crystal, symmetry, observed, theory, result
CsF6Ga3O6Se2, "P6_3mc, no. 186", -, DD-r²SCANH with spin-orbit coupling, theoretical band gap 9.13 eV
CuInSiTe4, "I-4, no. 82", -, r²SCAN+rVV10, net moment 0.00 μB per atom
Ag2HgSSnTe3, "Cm, no. 8", -, r²SCAN+rVV10, density 6.42 g/cm³; energy above competing phases 44 meV/atom; cohesive energy 2.79 eV/atom
ErLa3O6, "R-3, no. 148", -, r2SCAN meta-GGA, bulk modulus 127 GPa
B6O13Zn4, "I-43m, no. 217", bulk modulus = 196 GPa (from ultrasonic elastic constants), r2SCAN meta-GGA, bulk modulus 201 GPa
TaS2, P-6m2, TaS2 (hexagonal): formation enthalpy = -354 kJ/mol (298 K), r²SCAN+rVV10, energy of formation -1.21 eV per atom
C2Ta3 (001) surface, "Immm, no. 71", -, r2SCAN meta-GGA, surface energy 2.31 J/m²
InAl2N3, Cmc21, -, r²SCANh, theoretical band gap 2.69 eV